## tetragonal gallium orthoniobate in I$\bar{4}$, under uniaxial strain of +2% in the [110] direction
LDA results
volume: 25 Å³ per atom
experiment: unstrained GaNbO4 (C2): volume = 12.59 Å³/atom (diffraction)

## brownmillerite barium indium oxide, -1% biaxial strain parallel to (001)
MACE-MPA-0 (machine-learned potential) results
volume: 18 Å³ per atom
experiment: unstrained Ba2In2O5 (Ima2): volume = 16.97 Å³/atom (diffraction)

## monoclinic AlAgTe$_{2}$O$_{8}$ in C2/m
MACE-MPA-0 (machine-learned potential) results
volume: 16 Å³ per atom

## orthorhombic copper bismuth telluride (CuBiTe) in Pmn2$_{1}$
HSE06 results
volume: 25 Å³ per atom